DFT results

## KNa5S6 (space group Amm2)
PET-MAD-S 1.6 (machine-learned potential) results
shear modulus (Hill average): 9.73 GPa
Young's modulus (Hill average): 25.96 GPa
Poisson's ratio (Hill average): 0.335
longitudinal speed of sound in a polycrystal: 4.397 km/s
transverse speed of sound in a polycrystal: 2.192 km/s
elastic Debye temperature: 255.0 K

## Ba2TiZrO6 (space group P4/mmm)
HSE06 results
calculated band gap: 3.72 eV
experiment: Ba2TiZrO6 (alloy, Pm-3m): band gap 3.3 eV (diffuse reflectance)

## Zn2SnGeO6 (space group R3), +1.2% biaxial strain in the (0001) plane
rigid-ion Morse (force field) results
energy relative to the unstrained cell: 3.797 meV/atom
mean in-plane stress, positive in tension: 4.778 GPa

## Sn3Si5 (space group R3m), +2.4% biaxial strain in the (0001) plane
LDA results
density of states within about 0.2 eV of the Fermi level: 0.037 states/eV per atom
mean in-plane stress, positive in tension: 3.442 GPa

## LiYPCl (space group R3m), +1.5% biaxial strain in the (0001) plane
r²SCAN+rVV10 results
remark: doubtful
hole mass (harmonic mean over directions): 1.964 m_e

## ordered Hf0.5Zr0.5O2 (space group P2_12_12)
PBE results
formation energy: -3.49 eV per atom

## MnCo4Ni3 (space group P-4m2)
MACE-MPA-0 (machine-learned potential) results
remark: without LO-TO splitting
highest zone-center phonon: 242 cm⁻¹

## β-GaSe (space group P6_3/mmc), -0.8% biaxial strain in the (0001) plane
PBE+D3(BJ) results
calculated band gap: 1.03 eV
experiment: unstrained GaSe (P63/mmc): band gap 1.94 eV (photoconductivity onset)

## InF (space group Fm-3m)
r²SCAN+rVV10 results
density: 5.524 g/cm³
mean distance to the nearest neighbour: 2.720 Å
lattice constant a: 5.439 Å
mean distance from the In site to its 6 nearest neighbours: 2.720 Å

## GeSi5C5Sn (space group R3), +1% biaxial strain in the (0001) plane
PBE results
electron effective mass: 0.36 electron masses

## Nb3MoCo8 (space group P-4m2), at 6 GPa
r2SCAN results
remark: doubtful: a missing or small moment may come from starting with too little spin, or none
volume: 12.0 Å³ per atom

## MgCd4S5 (space group I-4)
LDA results
hole mass (harmonic mean over directions): 0.335 m_e

## ordered AlAs0.5Sb0.5 (space group P-4m2)
PET-MAD-S 1.6 (machine-learned potential) results
remark: without LO-TO splitting
highest zone-center phonon: 238 cm⁻¹

## ordered Ga0.5Al0.5N (space group P3m1)
revPBE results
lowest optical phonon at the zone centre (negative if imaginary): 181.2 cm⁻¹
mean electronic relative permittivity: 5.226
long-wavelength refractive index (mean over directions): 2.286
birefringence (extraordinary less ordinary index): 0.037
experiment: Ga0.5Al0.5N (alloy, P63mc): electronic permittivity 4.4 (film, in the basal plane, infrared ellipsometry)

## Ba2TiSnO6 (space group P4mm), +2% biaxial strain in the (001) plane
PBE results
strain normal to the (001) plane: -1.678 %

## AgInAsCl (space group I212121), -2% biaxial strain in the (001) plane
PET-OMat-S (machine-learned potential) results
energy relative to the unstrained cell: 2.643 meV/atom
mean in-plane stress, positive in tension: -0.645 GPa

## La8Rh3Co2C12 (space group C2/m)
PBE results
volume: 16.8 Å³ per atom

## B13Ge2 (space group R-3m)
RPBE results
volume: 9.5 Å³ per atom

## MoWP2Cl2 (space group P-6m2)
rVV10 results
density of states within about 0.2 eV of the Fermi level: 0.727 states/eV per atom

## Mg2AsBr (space group R3m), at 2 GPa
vdW-DF-cx results
volume: 27.4 Å³ per atom

## Cd3ZnSe2Te2 (space group Cm), -2% uniaxial strain along [001]
Stillinger-Weber (force field) results
energy relative to the unstrained cell: 2.475 meV/atom
uniaxial stress, positive in tension: -1.351 GPa

## CuAu-ordered AlGaAs2 (space group P-4m2)
PBE results
lattice constant a: 4.061 Å
lattice constant c: 5.736 Å
density: 4.328 g/cm³
mean distance to the nearest neighbour: 2.483 Å

## ScGa2Al3N6 (space group P3m1)
MACE-MPA-0 (machine-learned potential) results
elastic constant C44: 6.93 GPa
Poisson's ratio (Hill average): 0.387

## WCrSb2 (space group P-6m2)
MACE-MPA-0 (machine-learned potential) results
remark: not the ground state; doubtful: it relaxed to a cell whose proportions differ from the given one's by over 8%
formation energy: 0.48 eV per atom

## Li4AgF5 (space group R-3m), +3% biaxial strain in the (0001) plane
PET-MAD-S 1.6 (machine-learned potential) results
volume: 9.6 Å³ per atom

## Cs3YBr6 (space group Fm-3m)
rSCAN results
electron effective mass: 0.40 electron masses

## WSeTe, sheet
r2SCAN results
calculated band gap: 1.30 eV

## PtIrGeSi (space group P4mm)
PW91 results
calculated band gap: 0.00 eV

## MoRu (space group P-6m2), -2.4% biaxial strain in the (0001) plane
PBEsol results
lowest optical phonon at the zone centre (negative if imaginary): 144.7 cm⁻¹

## MnFe7 (space group Cmmm), -0.5% biaxial strain in the (010) plane
LDA (VWN) results
calculated band gap: 0.00 eV

## ScTaO4 (space group P-4m2)
HSE06 results
calculated band gap: 4.06 eV

## ZnIn2SnO6 (space group P-6m2), at 5 GPa
HSE06 results
calculated smallest direct gap: 0.277 eV